Calculated properties

trigonal BaAlSiH in P3m1 by PBEsol => volumetric mass density 3.956 g/cm3, avg. NN distance rNN 2.140 Å, cell length a 4.301 Å, c lattice constant 5.069 Å, mean distance d_avg of the 3 nearest atoms from the Ba site 2.556 Å [experiment: a = 4.309 Å (powder)]
Ta in Im-3m by PBEsol => volumetric mass density 17.03 g/cm3, avg. NN distance rNN 2.841 Å, cell length a 3.280 Å, average distance from Ta to its 8 nearest neighbors 2.841 Å [experiment: density = 16600 kg/m³ (at STP), a = 3.303 Å (body-centered cubic, 293 K)]
CsCl-type MgPd by PBEsol => volumetric mass density 7.001 g/cm3, avg. NN distance rNN 2.721 Å, cell length a 3.142 Å, mean distance d_avg of the 8 nearest atoms from the Mg site 2.721 Å [experiment: a = 3.17 Å (B2)]
tetragonal AlCu in P4/mmm by PBEsol => volumetric mass density 5.773 g/cm3, avg. NN distance rNN 2.578 Å, average distance from Cu to its 12 nearest neighbors 2.662 Å, average distance from Al to its 12 nearest neighbors 2.662 Å [experiment: AlCu (η, C2/m): density = 5.31 g/cm³]
tetragonal SnCdTe2 in P-4m2 by PBEsol => volumetric mass density 5.139 g/cm3, avg. NN distance rNN 2.891 Å, cell length a 4.704 Å, c lattice constant 7.102 Å, mean distance d_avg of the 4 nearest atoms from the Sn site 3.072 Å
cubic Li4BrCl3 in Pm-3m by PBEsol => volumetric mass density 2.587 g/cm3, avg. NN distance rNN 2.580 Å, cell length a 5.160 Å, average distance from Cl to its 6 nearest neighbors 2.580 Å, average distance from Br to its 6 nearest neighbors 2.580 Å
cubic Mo3Ag in Pm-3n by PBEsol => volumetric mass density 10.61 g/cm3, avg. NN distance rNN 2.566 Å, cell length a 4.985 Å, mean distance d_avg of the 12 nearest atoms from the Ag site 2.786 Å
cubic CoNi3Al4 in Im-3m by PBEsol => volumetric mass density 6.117 g/cm3, avg. NN distance rNN 2.473 Å, cell length a 5.710 Å, average distance from Ni to its 8 nearest neighbors 2.473 Å, average distance from Co to its 8 nearest neighbors 2.473 Å